With r2SCAN meta-GGA, we obtain for the W-Cr compound WCr (space group P4/nmm) a density of states within about 0.2 eV of the Fermi level of 0.530 states/eV per atom and a mean Fermi velocity of 4.172 10⁵ m/s. Calculations on Sb substituting for Bi (site 2 of 2) in BiTaO4 (space group P-1) (1 in 4) with SevenNet-l3i5+D3(BJ) (machine-learned potential) yield a substitution energy of 0.41 eV. With DFT (PBEsol), we obtain for the (010) facet of Ti-Ta-W compound TiTaW₂ (space group Imm2) (film thickness 4.5 Å) a density of states within about 0.2 eV of the Fermi level of 1.255 states/eV per atom. Calculations on the Au-Cu-Sn compound AuCuSn (space group P4/nmm) with DFT (PBEsol) (remark: doubtful) yield a density of states within about 0.4 eV of the Fermi level of 0.329 states/eV per atom. Calculations on Ca-site Sc in CdCaPH (space group P6₃mc) (on 1 of 8 sublattice sites) with HSE06 hybrid DFT (remark: doubtful: it includes the strain energy of another functional's geometry) yield a substitution energy of 1.54 eV. Calculations on the (110) facet of Pt-Cu compound Pt₅Cu (space group C2/m) (film thickness 10.7 Å) with HSE06 hybrid DFT yield a work function of 5.14 eV. With HISS+SOC, we obtain for B₃PAsSb(010) surface (space group Cm) (film thickness 5.1 Å) an electron affinity of 5.73 eV. With TM, we obtain for Si-site Ga (next to 6 Hf and 2 Si) in ZrSi2-type HfSi₂ (x_Ga = 12.5%) a density of states within about 0.4 eV of the Fermi level of 0.181 states/eV per atom. With r2SCAN meta-GGA, we obtain for a neutral Nb interstitial in HfNbInC (hafnium niobium indium carbide) (space group P-3m1) (supercell size: 32 atoms) a density of states within about 0.4 eV of the Fermi level of 0.397 states/eV per atom. Calculations on BaLaCuS₃ (barium lanthanum copper sulfide) (space group Pnma) with HSE06 hybrid DFT yield a theoretical widest gap near the Fermi level of 1.965 eV and a theoretical gap between filled and empty levels of 1.965 eV. With r2SCAN meta-GGA, we obtain for YMn4Al8 (space group I4/mmm) a density of states within about 0.4 eV of the Fermi level of 0.581 states/eV per atom. With HSE06 hybrid DFT, we obtain for the (010) facet of Ba₅Bi₂O₂ (barium bismuth oxide) (space group C2/m) (film thickness 11.1 Å) a surface energy of 0.42 J/m². With r2SCAN+SOC, we obtain for Y₃C (yttrium carbide) (space group Immm) a density of states within about 0.4 eV of the Fermi level of 1.026 states/eV per atom. With DFT (PBEsol), we obtain for Ti-site Ni in C54 TiSi₂ (space group Fddd) (on 1 of 12 sublattice sites) a substitution energy of 2.09 eV. With HSE06 hybrid DFT, we obtain for a neutral Hf vacancy in a sheet of HfSe3 (32-atom cell) a theoretical gap between filled and empty levels of 0.000 eV. With DFT (PBEsol), we obtain for ZnN₆ (zinc nitride) (space group C2) a bulk modulus of 17 GPa. Calculations on CuSbSe (space group Pmn2₁) with vdW-DF-cx yield a density of states within about 0.2 eV of the Fermi level of 0.331 states/eV per atom. With DFT (PBEsol), we obtain for RhCoNiAl (space group I-4m2) a density of states within about 0.4 eV of the Fermi level of 1.118 states/eV per atom, a spin polarisation near the Fermi level of -39.80 % and a largest spin moment on one atom of 1.265 μB. With r2SCAN+D3(BJ), we obtain for Zr3S2Te3Se (space group P1) an energy of formation of -1.40 eV per atom. With DFT (PBEsol), we obtain for Fe substituting for Ru in Sc4RuPd3 (space group P4/mmm) (1 in 4) a substitution energy of 1.04 eV. With MACE-MPA-0 (machine-learned potential), we obtain for the (010) facet of Mn-Co compound MnCo₂ (space group Cmcm) (film thickness 19.0 Å) a surface energy of 2.24 J/m². With r2SCAN meta-GGA, we obtain for the Pd-Au-Sn compound Pd₄Au₃Sn (space group I4/mmm) a density of states within about 0.2 eV of the Fermi level of 0.355 states/eV per atom. Calculations on YPd2Au8 (space group C2/m) with DFT (PBEsol) yield a density of states within about 0.4 eV of the Fermi level of 0.391 states/eV per atom, a shear modulus (Hill average) of 33.72 GPa, a Young's modulus (Hill average) of 94.45 GPa, a Poisson's ratio (Hill average) of 0.401, a longitudinal speed of sound in a polycrystal of 3.514 km/s and a transverse speed of sound in a polycrystal of 1.432 km/s. With DFT (PBEsol), we obtain for the Co-Ag-Cu compound CoAgCu₂ (space group R3m) a net moment of 0.41 μB per atom. With DFT (PBEsol), we obtain for La substituting for Ba in Ba2TiRuO6 (space group I4/mmm) (1 in 6) a density of states within about 0.4 eV of the Fermi level of 0.322 states/eV per atom, a spin polarisation near the Fermi level of -47.25 %, a net spin moment of the cell of 4.991 μB and a largest spin moment on one atom of 0.988 μB. With HSE06 hybrid DFT, we obtain for AlInN₂ (aluminum indium nitride) (space group Cmmm) a theoretical band gap of 2.64 eV. In the lab, Al0.5In0.5N (alloy, wurtzite, P63mc) shows an optical gap of 2.56 eV (film, sputtered on sapphire, degenerate n-type 10^20-10^21 cm-3, Burstein-Moss shifted). With DFT-LDA, we obtain for vanadium-site Ca in Zn₃V₂O₈ (zinc vanadium oxide) (space group Cmce) (on 1 of 4 sublattice sites) (remark: doubtful: the moment doesn't fit the electron count, so bands are partly filled on this k-mesh) a theoretical widest gap near the Fermi level of 1.941 eV and a theoretical gap between filled and empty levels of 0.000 eV. Measurements on undoped Zn3V2O8 (Cmce) find a band gap of 2.96 eV (powder, UV-vis absorption edge with integrating sphere). Calculations on a neutral Tl interstitial in Fr-Tl-In compound FrTl₂In (space group P2₁/m) (relative to the pure elements, supercell of 32 atoms) with DFT (PBEsol) yield a defect formation energy of 1.17 eV. Calculations on Al-site Nb in L12 Al₃Ti (space group Pm-3m) (on 1 of 24 sublattice sites) with PET-OMAD-S (machine-learned potential) yield a substitution energy of -0.06 eV. Calculations on Cl-site Br in Cs₂LiRhCl₆ (cesium lithium rhodium chloride) (space group P-3m1) (on 1 of 18 sublattice sites) with DFT (PBEsol) yield a theoretical widest gap near the Fermi level of 1.688 eV and a theoretical gap between filled and empty levels of 1.688 eV. With vdW-DF-cx, we obtain for Co substituting for Ti in Ti2AlC MAX phase (space group P63/mmc) (1 in 16) a density of states within about 0.4 eV of the Fermi level of 0.521 states/eV per atom. With DFT (PBEsol), we obtain for Cd₄AsSe₂I(100) surface (space group I-42m) (film thickness 6.2 Å) an electron affinity of 3.84 eV.